Computed values

[DFT (LDA)] bismuth indium selenide BiInSe3 [No. 160], 2D slab, 2-layer (remark: doubtful): ionization potential (IP) = 5.6 eV
[HSE06@PBE] InAlSb2 [I-42d], (110) surface, 4.5 Å film: calculated energy band gap = 1.8 eV
[MEAM (force field)] Fe-Mn compound FeMn [No. 123], (101) surface plane, 11.9 Å thick layer: surface energy γ = 1.7 J/m^2
[DFT (r2SCAN)] ZnSiO3 [No. 12]: volume per atom = 9 Å3/atom [measured: ZnSiO3 (C2/c): volume 11.05 Å³/atom (diffraction)]
[DFT-PBE] cobalt nickel silicide Co2NiSi6 [No. 139]: volume per atom = 13 Å3/atom
[RPBE] Ga3AlAs4 [P3m1], Si substituting for Al, 1 in 4: calculated largest E_g near the Fermi energy = 0.408 eV, calculated E_gap (HOMO-LUMO) = 0.000 eV [measured: Ga0.75Al0.25As (alloy, F-43m): band gap 1.81 eV (film, 300 K, direct, reflectivity)]
[HSE06@PBE] In3GaSe3S [No. 156]: calculated largest E_g near the Fermi energy = 1.179 eV, calculated E_gap (HOMO-LUMO) = 1.179 eV
[PBE+D3] β-Si3N4 [P63/m], (0001) surface, 4.3 Å film (remark: doubtful: it includes the strain energy of another functional's geometry): surface energy γ = 3.1 J/m^2 [measured: Si3N4 (phase not stated): mean surface energy 1.8 J/m² (clean powder)]
[DFT (r2SCAN)] (100) orthorhombic NiSi surface [No. 62], 5.2 Å thick layer: DOS near E_F (about ±0.2 eV) = 0.654 states/eV per atom
[PW91] Ge3Si3N8 [No. 146], carbon on the nitrogen site (next to 3 Si), 1 out of 16: net spin magnetic moment per cell = 1 μ_B, largest atomic spin magnetic moment = 0.627 μ_B
[r²SCAN+D3(BJ)] Sb4S3Te3 [No. 1], bismuth on the tellurium site (site 3 of 3), 1 out of 9 (remark: doubtful: it includes the strain energy of another functional's geometry): substitution energy = 0.6 eV
[DFT-PBE] TaSe2 [C2/m], sheet, 2 layers: vacuum work function = 5.0 eV [measured: TaSe2 (P63/mmc): work function 5.5 eV (film, 4 layers, in-situ ultraviolet photoemission)]
[DFT (r2SCAN)] Ba-Ca compound BaCa5 [No. 12]: DOS near E_F (about ±0.4 eV) = 1.166 states/eV per atom
[DFT (r2SCAN)] (110) chalcopyrite AgGaS2 surface, 6.1 Å thick layer: surface energy γ = 0.5 J/m^2
[r²SCAN+D4] In2NP, (100) film, about 8 Å thick (on the ordered crystal's own axes), with As for the outermost P: electron affinity = 4.2 eV
[WC] Zr4CN3 [No. 221] (remark: doubtful): DOS near E_F (about ±0.4 eV) = 0.294 states/eV per atom
[optB88-vdW] (001) tetragonal WSi2 surface [No. 139], 11.7 Å thick layer (remark: doubtful: it includes the strain energy of another functional's geometry): surface energy γ = 2.5 J/m^2
[DFT-PBE] titanium aluminum arsenide Ti2AlAs [No. 44], (100) surface plane, 5.1 Å thick layer: surface energy γ = 1.4 J/m^2
[DFT-PBE] molybdenum iron aluminum carbide Mo3Fe3Al2C2 [No. 115]: DOS near E_F (about ±0.4 eV) = 0.836 states/eV per atom, spin polarization near the Fermi level = -24.09 %, largest atomic spin magnetic moment = 1.717 μ_B
[WC] titanium tantalum nitride TiTa2N3 [No. 139], neutral titanium-on-tantalum antisite defect, cell size N_atoms = 30: DOS near E_F (about ±0.4 eV) = 0.411 states/eV per atom
[DFT-PBE] BiSc3Se2Te2S2, 2D slab: mixing energy relative to isostructural BiSc3Se2Te4 and BiSc3Se2S4 sheets = 14.48 meV per atom
[r²SCAN+rVV10] Si4GeC3 [P-43m] (remark: doubtful): DOS near E_F (about ±0.4 eV) = 0.087 states/eV per atom
[DFT-PBEsol] CaPdPb [P-62m], Au substituting for Pd (next to 3 Ca and 6 Pb), 16.7% Au: lattice parameter along the a axis = 7.928 angstrom, cell length c = 3.784 angstrom, ⟨d_NN⟩ (dopant site, 9-fold coordination) = 3.004 angstrom, change in cell volume per atom = 1.323 %
[PET-MAD-S 1.6 (machine-learned potential)] TiHfCN [No. 160], neutral hafnium monovacancy, 28-atom supercell, elemental reference states: formation energy E_f = 5.5 eV
[GFN1-xTB (tight binding)] CSi3 [No. 156]: DOS near E_F (about ±0.4 eV) = 0.101 states/eV per atom
[DFT (r2SCAN)] InAl2N3 [P3m1], (11-20) surface, 9.8 Å film: calculated energy band gap = 1.5 eV
[DFT-PBEsol] zinc cadmium tin oxide ZnCd2Sn3O6 [No. 8]: average distance between Cd and its 4 nearest neighbours = 2.282 angstrom, average distance between Zn and its 4 nearest neighbours = 2.092 angstrom
[revPBE] BaSrZnTeO6 [No. 216] (remark: doubtful: it includes the strain energy of another functional's geometry): mixing enthalpy with respect to Fm-3m Ba2ZnTeO6 and Fm-3m Sr2ZnTeO6 = 5.149 meV per atom
[vdW-DF-C09] TiNb2MoN4 [P2/m], neutral H interstitial, 32-atom cell: DOS near E_F (about ±0.4 eV) = 0.325 states/eV per atom
[HSEsol] indium gallium aluminum arsenide InGaAlAs3 [No. 156], (11-20) surface plane, 8.2 Å thick layer: calculated smallest direct gap = 1.944 eV
[PET-MAD-S 1.6 (machine-learned potential)] C49 HfSi2 [Cmcm], neutral Hf vacancy, 30-atom cell, Hf-rich: formation energy E_f = 3.6 eV
[DFT-PBE] LiSbTiSnO6 [R3] (remark: doubtful: the cell and its end members may not have kept one structure): mixing enthalpy with respect to R3 LiSbSn2O6 and R3 LiSbTi2O6 = 20.00 meV per atom